Calculated properties

When ZrVW (Imma) (-1.5% biaxial strain in the (001) plane) is calculated with PW91, the density of states within about 0.2 eV of the Fermi energy is 1.133 states/eV per atom.
We ran r2SCAN on PbSi3C2Ge2 (P3m1) and found that its density of states within about 0.2 eV of the Fermi energy is 0.157 states/eV per atom.
When Co₂NiSi₃ (P3̄m1, No. 164) is calculated with TPSS, the density of states within about 0.2 eV of the Fermi energy is 0.467 states/eV per atom.
We ran PBEsol on ReAg (Cmmm, No. 65) and found that its density of states within about 0.2 eV of the Fermi energy is 0.793 states/eV per atom and its mean Fermi velocity ⟨v_F⟩ is 5.322 10⁵ m/s.
When TaWN2 (P-6m2) (on the lattice of TaNbN2) is calculated with TPSS, the density of states within about 0.2 eV of the Fermi energy is 0.451 states/eV per atom and the mean Fermi velocity ⟨v_F⟩ is 5.128 10⁵ m/s.
We ran SCAN on CdI2-type palladium ditelluride and found that its density of states within about 0.2 eV of the Fermi energy is 0.462 states/eV per atom and its mean Fermi velocity ⟨v_F⟩ is 7.008 10⁵ m/s.
When NbPtS₄ (P2/m, No. 10) is calculated with PBE+D3(BJ), the density of states within about 0.2 eV of the Fermi energy is 0.599 states/eV per atom.
We ran PBEsol on Hf₆CO (P312, No. 149) and found that its density of states within about 0.2 eV of the Fermi energy is 0.428 states/eV per atom.
When a sheet of TiPbSe2Te2 (on the lattice of TiSnSe2Te2) is calculated with rVV10, the density of states within about 0.2 eV of the Fermi energy is 0.481 states/eV per atom.
We ran r2SCAN on TiTaRu₂ (P4/mmm, No. 123) (ε_biax = +0.5% in the (001) plane) (remark: doubtful: the average over energy may be far from the value at the Fermi level itself, and can even change the other way) and found that its density of states within about 0.2 eV of the Fermi energy is 0.742 states/eV per atom.
We ran LDA on TiWCr₂C₂ (P4mm, No. 99) (ε_[110] = +0.75%, uniaxial) and found that its density of states within about 0.2 eV of the Fermi energy is 0.607 states/eV per atom.
We ran r2SCAN on AlB2-type ZrB2 (P6/mmm) and found that its density of states within about 0.2 eV of the Fermi energy is 0.100 states/eV per atom, its modulus of rigidity (Hill average) is 238.5 GPa, its polycrystalline Young's modulus (Hill) is 539.3 GPa, its elastic tensor component C11 is 578.6 GPa, its elastic tensor component C12 is 55.03 GPa and its elastic tensor component C13 is 121.8 GPa. Experiment gives it a shear modulus of 221.2 GPa, a Young's modulus of 500 GPa (ceramic, 298 K), a C11 of 567.8 GPa (single crystal, 300 K), a C12 of 56.9 GPa (single crystal, 300 K) and a C13 of 120.5 GPa (single crystal, 300 K).
When PtNiAl₃ (P3m1, No. 156) (-1.5% biaxial strain in (112̄0), no Poisson relaxation) is calculated with optB88-vdW, the density of states within about 0.2 eV of the Fermi energy is 0.204 states/eV per atom.
When Ni₂CoInSb (P3m1, No. 156) is calculated with WC, the density of states within about 0.2 eV of the Fermi energy is 0.808 states/eV per atom.
We ran PBEsol on Ir₃Co₅ (Fmm2, No. 42) (ε_biax = -3.6% in the (100) plane) and found that its density of states within about 0.2 eV of the Fermi energy is 1.139 states/eV per atom, its degree of spin polarisation around E_F is -3.46 %, its maximum site-projected spin moment is 1.437 μ_B and its average in-plane stress (tensile positive) is -20.46 GPa.
We ran rev-vdW-DF2 on SrCu2Sb2 (P4/nmm) and found that its density of states within about 0.2 eV of the Fermi energy is 0.319 states/eV per atom.
When Ag₃Pt (Pm3̄m, No. 221) (ε_biax = +2.25% in the (001) plane) is calculated with MS2 (remark: doubtful), the density of states within about 0.2 eV of the Fermi energy is 0.278 states/eV per atom.
We ran PBEsol on CoAl₃ (P4/mmm, No. 123) and found that its density of states within about 0.2 eV of the Fermi energy is 0.377 states/eV per atom and its mean Fermi velocity ⟨v_F⟩ is 4.933 10⁵ m/s.
We ran PBE on TiGeSi (F222, No. 22) (ε_[001] = -3%, uniaxial) and found that its density of states within about 0.2 eV of the Fermi energy is 0.335 states/eV per atom, its E_strain is 15.12 meV/atom and its tension-positive uniaxial stress is -10.65 GPa.
We ran r2SCAN+rVV10 on Ni3Au3Sn2 (R-3m) (+3% biaxial strain in the (10-10) plane, other dimensions held) and found that its density of states within about 0.2 eV of the Fermi energy is 0.477 states/eV per atom.
We ran PBE on SnP3 (R-3m) (at 4 GPa) and found that its density of states within about 0.2 eV of the Fermi energy is 0.232 states/eV per atom.
When Mg₂HgZnO₄ (P4/mmm, No. 123) (ε_biax = +0.5% in the (100) plane) is calculated with PBEsol, the density of states within about 0.2 eV of the Fermi energy is 0.101 states/eV per atom, the E_strain is 0.111 meV/atom and the average in-plane stress (tensile positive) is 0.546 GPa.
When MnSnNAs (P3m1) is calculated with PBEsol, the density of states within about 0.2 eV of the Fermi energy is 0.451 states/eV per atom, the mean Fermi velocity ⟨v_F⟩ is 2.909 10⁵ m/s, the degree of spin polarisation around E_F is -15.43 % and the maximum site-projected spin moment is 2.739 μ_B.
We ran rSCAN on NbSiC₂ (P3m1, No. 156) and found that its density of states within about 0.2 eV of the Fermi energy is 0.201 states/eV per atom.
We ran WC on FeNi (Pm3̄m, No. 221) and found that its density of states within about 0.2 eV of the Fermi energy is 1.589 states/eV per atom, its mean Fermi velocity ⟨v_F⟩ is 2.425 10⁵ m/s, its degree of spin polarisation around E_F is -81.24 % and its maximum site-projected spin moment is 2.774 μ_B. In experiments on Fe0.5Ni0.5 (alloy, Fm-3m), the ordered moment is 2.54 μB (single crystal, for Fe, 300 K, disordered, neutron scattering).
We ran r2SCAN on CaCu5-type lanthanum pentanickel (P6/mmm, No. 191) and found that its density of states within about 0.2 eV of the Fermi energy is 0.711 states/eV per atom, its degree of spin polarisation around E_F is -56.63 % and its maximum site-projected spin moment is 0.435 μ_B.
We ran LDA (VWN) on Sr₂AgO₄ (I4/mmm, No. 139) (ε_[100] = +1.5%, uniaxial) (remark: doubtful) and found that its density of states within about 0.2 eV of the Fermi energy is 0.202 states/eV per atom.
When AuCuSn₂ (P3̄m1, No. 164) (uniaxial [0001] strain of +3%, laterally clamped) is calculated with LAK, the density of states within about 0.2 eV of the Fermi energy is 0.307 states/eV per atom and the mean Fermi velocity ⟨v_F⟩ is 11.80 10⁵ m/s.
When PtPd2NiSi4 (Pm) (+1.5% biaxial strain in the (001) plane) is calculated with PBE, the density of states within about 0.2 eV of the Fermi energy is 0.275 states/eV per atom.
When Ti₆IrAu (Pm3̄, No. 200) (ε_[001] = -1.5%, uniaxial) is calculated with PBEsol, the density of states within about 0.2 eV of the Fermi energy is 1.212 states/eV per atom, the E_strain is 2.335 meV/atom and the tension-positive uniaxial stress is -2.768 GPa.
When Mn2CoAgSb2 (R3m) is calculated with PBE, the density of states within about 0.2 eV of the Fermi energy is 0.328 states/eV per atom, the degree of spin polarisation around E_F is 73.79 % and the maximum site-projected spin moment is 3.739 μ_B.
When HfMoS₄ (Cm, No. 8) is calculated with r2SCAN+rVV10, the density of states within about 0.2 eV of the Fermi energy is 0.484 states/eV per atom.